| Compound | Space group | System | Functional | Remark | Result | measured |
|---|---|---|---|---|---|---|
| W₃GeSi₅ | Cm | - | SevenNet-l3i5 (machine-learned potential) | - | shear modulus (Hill average) 95.83 GPa; Young's modulus (Hill average) 250.9 GPa; Poisson's ratio (Hill average) 0.309; longitudinal speed of sound in a polycrystal 5.868 km/s; transverse speed of sound in a polycrystal 3.085 km/s; elastic Debye temperature 426.1 K | - |
| W₂Ag | P-3m1 | - | DFT-PBE | - | energy of formation 0.6 eV/atom | - |
| Sn₂S₃Se | Cm | (100) biaxial strain, ε_∥ = +1.5%, ε_⊥ = 0 | PBE+D3 | - | energy relative to the unstrained cell 4.573 meV/atom; mean in-plane stress, positive in tension 2.011 GPa | - |
| CuIn₄ | C2/m | at 1.5 GPa | PW91 | - | calculated band gap 0.0 eV | - |
| SnO | - | atomically thin sheet | DFT-PBE | - | ionization energy 5.4 eV | - |
| half-Heusler HoPtBi | - | - | DFT-r2SCAN | - | net moment 1.3 μB/atom | - |
| Ga3Al3P4As2 | Pmm2 | - | DFT (LDA) | - | mean electron mass 0.33 m_e | - |
| CsRbPdIBr₅ | Imm2 | - | rSCAN | - | calculated band gap 0.4 eV | - |
| CrRh2O4 | Fd-3m | - | DFT (LDA) | doubtful | volume 10 Å³/atom | - |
| ZrS₂ | - | atomically thin sheet, both in-plane lattice constants changed by -1% | HSE06@PBE | - | electron affinity 4.9 eV | - |
| Al4Sb3P | P-43m | +1% uniaxial strain along [111] | GW (G0W0 from PBE) | - | calculated smallest direct gap 1.389 eV | - |
| Rb₃PdFeO₄ | Cmcm | - | PBE+U | - | largest spin moment on one atom 4.170 μB | - |
| Al2S3 | R-3 | - | CHGNet 0.3.0 (machine-learned potential) | - | volume 18 Å³/atom | - |
| PtSn4 | Ccce | - | PET-OMat-S (machine-learned potential) | - | volume 25 Å³/atom | volume 23.39 Å³/atom (diffraction) |
| β-NiAl | - | at 2.5 GPa | DFT (LDA) | - | calculated band gap 0.0 eV | NiAl (CsCl structure, Pm-3m) at ambient pressure: band gap 0 eV (metallic, no gap) |
| SnGeSiO6 | P2 | - | DFT-r2SCAN | - | volume 17 Å³/atom | - |